Computed values

monoclinic ordered TaW$_{0.25}$Mo$_{0.75}$N$_2$ [C2/m] / DFT (PBEsol) / volume per atom 10.2 Å3/atom
β-NiZn [Pm$\bar{3}$m] / DFT (PBEsol) / volume per atom 11.5 Å3/atom [experiment: volume 12.30 Å³/atom (diffraction)]
L1₁-ordered PtCu / DFT (PBEsol) / ρλ perpendicular to the c-axis 6.522 10⁻¹⁶ Ω m² / c-axis resistivity–mean free path product 14.56 10⁻¹⁶ Ω m²
orthorhombic ordered Ga$_{0.5}$Al$_{0.5}$As [Pmn2$_1$] / SevenNet-l3i5+D3(BJ) (machine-learned potential) / volume per atom 22.9 Å3/atom